Computed values

In experiments on CuInS2 (I-42d), the highest zone-centre phonon is 328 cm⁻¹ (infrared spectroscopy). r2SCAN predicts that roquesite (CuInS₂) (remark: without LO-TO splitting) has a highest-frequency Γ mode without LO–TO splitting of 319 cm-1.